Calculated properties

Formula & Symmetry & measured & Theory & Remark & Result \\
\hline
rock-salt SrSe & - & zone-centre TO phonon = 141 cm⁻¹ & AM05 & - & TO phonon wavenumber at the Brillouin zone centre 131 cm^-1 \\
KI & Fm-3m & refractive index = 1.63 (infrared optical material) & PBE0 & of the electrons alone, at long wavelengths & index of refraction 1.63; optical birefringence 0.000 \\
CaBi2 & Cmcm & volume = 30.82 Å³/atom (diffraction) & LDA & - & average volume per atom 28.8 Å3/atom \\
α-MnSO$_4$ & - & formation enthalpy = -254.6 kcal/mol (298 K, evaluated from literature data) & r²SCAN+D3 & D3 may have made this false & enthalpy of formation -1.77 eV per atom \\
Li$_2$Mo$_2$O$_{11}$Se$_2$ & Pmn2$_1$, orthorhombic & - & HSE06+D3 & - & average volume per atom 12.6 Å3/atom \\
CoCO3 & R-3c & - & LDA & in its own antiferromagnetic order & magnetic moment per atom 0.00 μB/atom \\
orthorhombic GeS$_2$ & - & GeS2 (phase not stated): band gap = 3.4 eV & HSE06 & it relaxed far from the starting structure & calculated band gap 3.57 eV \\
CsCl-type RhHf & - & RhHf (phase not stated): Debye temperature = 270 K (calorimetric, annealed 3 h at 1600 C) & rev-vdW-DF2 & - & longitudinal acoustic velocity (v$_L$) 4.02 km/s; shear sound velocity 1.32 km/s; T$_D$ 162 K \\
wurtzite CuH & - & a = 2.89, c = 4.61 Å (wurtzite, X-ray and neutron diffraction) & HSEsol & - & lattice parameter a 2.828 angstrom; unit-cell edge length c 4.502 angstrom \\
CoZr$_2$ & I4/mcm, tetragonal & a = 6.363, c = 5.469 Å (CuAl2 type, single crystal, single-crystal X-ray diffraction) & BEEF-vdW & - & lattice parameter a 6.342 angstrom; unit-cell edge length c 5.532 angstrom \\
AlHfAu$_2$ & Fm-3m, cubic & a = 6.55 Å (Cu2AlMn type, from two-phase alloy of this nominal composition, X-ray powder diffraction) & PBE & - & lattice parameter a 6.623 angstrom \\
h-MnHoO$_3$ & - & volume = 12.43 Å³/atom (diffraction) & BEEF-vdW & - & average volume per atom 12.7 Å3/atom \\